Ga2Al2SiO8 (Cm, #8), (001)-plane biaxial strain: +1.5%, cell clamped out of plane by r²SCAN => hole effective mass (harmonic mean over directions) 3.612 m_0, E(ε) − E(0) 6.111 meV per atom, average in-plane stress (σxx + σyy)/2 (tensile > 0) 6.771 GPa
Cu2RhPt (P3m1, #156) by MACE-MPA-0 (machine-learned potential) => elastic constant C44 46.02 GPa, Poisson's ratio (Voigt–Reuss–Hill average) 0.339, polycrystalline P-wave velocity 4.537 km/s, polycrystalline transverse sound velocity 2.242 km/s, elastic-constant Debye temperature TD 312.9 K
Sc3YIn2Ga3P9 (P31m, #157) by GGA-PBEsol => E_form -0.59 eV/atom
ScNiZn2 (Fm-3m, #225) by GGA-PBEsol (remark: without LO-TO splitting) => highest phonon wavenumber at q = 0 (without LO–TO splitting) 288 1/cm
Ga2AlN3 (P3m1, #156), ordered P3m1 structure with 17% unlike-atom pairs by GGA-PBE => volume 11.4 Å3/atom
Sn3SeTe2 (I4/mmm, #139) by GGA-PBE => volume 31.6 Å3/atom
rock-salt BaO (Fm-3m) by rigid-ion Morse (force field) => volume 20.8 Å3/atom
AuScSe2 (P3m1, #156), +2.4% isotropic strain within the (11-20) plane by PET-OMAD-S (machine-learned potential) => volume 25.8 Å3/atom
Ta8CN7 (Pm, #6) by r²SCAN => smallest first-neighbour distance of nitrogen 2.005 Å, longest N bond length in the first coordination shell 2.144 Å
BaSrRuO4 (I4mm, #107), +1% isotropic strain within the (001) plane by GGA-PBE => near-Fermi-level density of states (DOS, window half-width ≈ 0.2 eV) 0.628 states/eV per atom, E(ε) − E(0) 2.553 meV per atom, average in-plane stress (σxx + σyy)/2 (tensile > 0) 2.513 GPa
AgCuAl2 (P4mm), +3% uniaxial strain along [100] by DFT-LDA => near-Fermi-level density of states (DOS, window half-width ≈ 0.2 eV) 0.369 states/eV per atom
Cd3S2Se (P3m1, #156) by PBE+D3(BJ) => calculated direct gap Eg,dir 1.012 eV
InGaS2 (P63mc), -1.5% biaxial strain in the (0001) plane by PET-MAD-S 1.6+D3(BJ) (machine-learned potential) => E(ε) − E(0) 4.081 meV per atom, average in-plane stress (σxx + σyy)/2 (tensile > 0) -1.904 GPa
lead hafnium oxide (I4/m, #87) by MACE-MPA-0 (machine-learned potential) => volume 17.7 Å3/atom [experiment: PbHfO3 (Pbam): volume = 14.10 Å³/atom (100 K, diffraction)]
Si3Ge5 (P-43m, #215), -0.5% isotropic strain within the (001) plane by GFN1-xTB (tight binding) => volume 23.3 Å3/atom
Mn6ZnGeC2 (P4/mmm, #123) by PW91 => near-Fermi-level density of states (DOS, window half-width ≈ 0.2 eV) 0.761 states/eV per atom, spin polarization near EF -45.36 %, maximum atom-resolved spin moment 2.325 μ_B